| crystal | symmetry | system | functional | remark | result | experiment |
|---|---|---|---|---|---|---|
| tetragonal ordered Co2Ge0.5Si0.5 | P4/mmm, tetragonal | on the lattice of Pt4GeSi | AM05 | - | density of states within about 0.2 eV of the Fermi energy 1.861 states/eV per atom; spin polarisation of the electronic states near the Fermi level -75.13 %; highest spin moment of any atom 0.872 Bohr magnetons | - |
| tetragonal ZrCu2Sn2 | I4/mmm, tetragonal | - | OFR2 | - | density of states within about 0.2 eV of the Fermi energy 0.400 states/eV per atom | - |
| orthorhombic VNi5 | Cmmm, orthorhombic | - | AM05 | - | density of states within about 0.2 eV of the Fermi energy 1.093 states/eV per atom | - |
| triclinic NbN2F4 | P-1, triclinic | - | GGA-PBEsol | - | density of states within about 0.2 eV of the Fermi energy 0.557 states/eV per atom | - |
| beta-ZrSi | - | - | r2SCAN+SOC | - | density of states within about 0.2 eV of the Fermi energy 0.270 states/eV per atom | - |
| TaV2 Laves phase | Fd-3m, cubic | -0.8% biaxial strain in the (111) plane | r2SCAN meta-GGA | - | density of states within about 0.2 eV of the Fermi energy 1.502 states/eV per atom; E_strain 0.517 meV/atom; average in-plane stress (σxx + σyy)/2 (tensile > 0) -1.251 GPa | - |
| cubic MgHfPtZn | F-43m, cubic | at 5 GPa | optPBE-vdW | - | density of states within about 0.2 eV of the Fermi energy 0.459 states/eV per atom; mean Fermi velocity ⟨vF⟩ 4.356 10⁵ m/s | - |
| cubic VMn2Al | Fm-3m, cubic | - | r2SCAN+rVV10 | doubtful | density of states within about 0.2 eV of the Fermi energy 0.397 states/eV per atom; mean Fermi velocity ⟨vF⟩ 4.458 10⁵ m/s; spin polarisation of the electronic states near the Fermi level 19.73 %; highest spin moment of any atom 3.309 Bohr magnetons | ordered moment = 1.5 μB (for Mn, give or take 0.3, by neutron diffraction) |